According to optB88-vdW, In2GaAsSb2 (space group P3m1) has a formation energy of -0.1 eV per atom. At the PET-MAD-S 1.6 (machine-learned potential) level, R8 Si (+2% biaxial strain parallel to (0001)) shows a strain-induced change in total energy of 8.493 meV atom⁻¹ and a mean biaxial stress (tension positive) of 3.673 GPa. According to HSE06@PBE, Sn7ZnS8 (space group Cm) has a calculated energy gap of 0.9 eV. According to PBE, Mn2AsCl (space group P-6m2) has a net magnetic moment μ of 0.0 μB/atom. At the PBEsol level, Cs2SnBrClI4 (space group I4mm) (+1.5% biaxial strain parallel to (001)) shows a calculated minimum direct band gap of 0.378 eV. According to PBEsol, trigonal Te (space group P3221) (uniaxial strain ∥ [11-20]: +0.8%) has a cell parameter a of 4.299 Å, a unit cell dimension c of 5.937 Å, a volumetric mass density of 6.657 g cm⁻³, a mean NN distance of 2.902 Å, a shortest center-to-vertex distance in the Te coordination polyhedron of 2.902 Å and a maximum distance from Te to its first-shell neighbors of 2.904 Å. Measurements on unstrained Te (P3121) find a = 4.45, c = 5.93 Å (298 K). Measurements on unstrained Te (hexagonal-rhombohedral, P3121) find a density of 6.24 g/cm³ (293 K). According to r²SCAN+rVV10, AlBNAs (space group P-6m2) (uniaxial strain ∥ [11-20]: -1%) has a calculated energy gap of 0.0 eV. According to PBE, ZrV3C4 (space group R-3m) has a formation energy of -0.5 eV per atom. According to RPBE, Mg3GaC (space group Pm-3m) has a calculated energy gap of 0.0 eV. According to PBEsol, RbFeCl3 (space group P63/mmc) (+1% biaxial strain in the (0001) plane) has a near-Fermi-level density of states (DOS, window half-width ≈ 0.2 eV) of 0.965 states/eV per atom, a spin polarization near the Fermi level of -100 %, a largest on-site spin moment of 3.464 μB, a strain-induced change in total energy of 0.284 meV atom⁻¹ and a mean biaxial stress (tension positive) of 0.380 GPa. When unstrained RbFeCl3 (P63/mmc) is measured, the ordered moment is 2 μB (for Fe, 1.6 K, neutron powder diffraction). At the PBE0@PBE level, Li2TaNbO6 (space group R-3) (+2% biaxial strain parallel to (0001)) shows a calculated minimum direct band gap of 5.481 eV. According to HSE06, Cu2O (space group R-3m) has a calculated energy gap of 2.7 eV. When Cu2O (cuprite, simple cubic, Pn-3m) is measured, the band gap is 2.12 eV (300 K, time-resolved two-photon photoemission).